Ca6SSe5 (C2/m) by PBEsol => heat of formation -2.08 eV atom⁻¹
Y6Al2CrN3 (C2/m) by HSE06 (remark: not the ground state) => net magnetic moment μ 0.40 μB/atom
ScPb (Cmcm) by PBEsol => average volume per atom 24.5 Å³/atom
Mg2CdHg2Te5 (R3m) by HISS => average volume per atom 34.2 Å³/atom
PtTe (R3m) by PBEsol (remark: without LO-TO splitting) => highest Γ-point phonon frequency 198 cm⁻¹; vs lab value: PtTe (R-3m): highest zone-centre phonon = 185.1 cm⁻¹ (film, Raman)
AuAs (P21/m) by HSE06 => DOS within ~0.2 eV of EF 0.374 states/eV per atom, mean carrier speed at the Fermi energy 11.58 10⁵ m/s
NiAs-type titanium monosulfide by HSE06 => frequency of the lowest Γ-point optical mode (negative values denote imaginary frequencies) 259.8 cm⁻¹
PtZnF6 (R-3) by PBEsol => εs 5.8
Ta2Al5Co (Cmmm) by PBEsol (remark: not the ground state) => calculated electronic band gap 0.00 eV
NbNi2 (P6/mmm), lattice fixed to that of MoNi2 by BEEF-vdW (remark: without LO-TO splitting) => highest Γ-point phonon frequency 292 cm⁻¹
ZrHgS2 (R-3m) by PET-OMAD-S (machine-learned potential) => frequency of the lowest Γ-point optical mode (negative values denote imaginary frequencies) 19.58 cm⁻¹
BePbZn2S4 (I-42m) by r2SCAN => electron effective mass 0.75 m₀